We ran HSE06 hybrid DFT on In3NbTe4 in I-43m, No. 217 and found that its volume per atom is 35.3 Å3/atom.
We ran r²SCAN+rVV10 on Rb2LiVS4 in Fddd, No. 70 and found that its volume per atom is 27.1 Å3/atom. Experimentally, it has a volume of 27.53 Å³/atom (diffraction).
When Cs4Cu3F10 in C2, No. 5 is calculated with r2SCAN meta-GGA, the volume per atom is 18.3 Å3/atom. As measured, Cs4Cu3F10 (P-1) has a volume of 18.43 Å³/atom (diffraction).
When Nb5Be2Si in I4/mcm, No. 140 is calculated with r2SCAN meta-GGA, the volume per atom is 15.1 Å3/atom.
We ran GGA-PBE on ZnIn2S4 in C2/m and found that its volume per atom is 21.4 Å3/atom. In experiments on ZnIn2S4 (R3m), the volume is 22.90 Å³/atom (diffraction).
We ran HSE06 hybrid DFT on SmCrTeO6 in P-31c, No. 163 and found that its volume per atom is 12.7 Å3/atom.
We ran GGA-PBE on anatase HfO2 in I41/amd (no spin) and found that its volume per atom is 14.3 Å3/atom. Experimentally, HfO2 (P21/c) has a volume of 11.53 Å³/atom (diffraction).
When Li2MnOS in Pmma, No. 51 is calculated with r2SCAN meta-GGA, the volume per atom is 12.2 Å3/atom.
We ran r²SCAN+D4 on C2H3O2Cl in P21 and found that its volume per atom is 13.1 Å3/atom.
We ran r2SCAN meta-GGA on SrPdPb in P-62m and found that its volume per atom is 25.8 Å3/atom.
We ran r²SCAN+rVV10 on VO(PO4) in C2/m and found that its volume per atom is 12.2 Å3/atom. Experiment gives VO(PO4) (Pnma) a volume of 11.87 Å³/atom (diffraction).
We ran vdW-DF-cx on TiAs2S5 in C2/m, No. 12 (spin-paired calculation) and found that its volume per atom is 20.6 Å3/atom.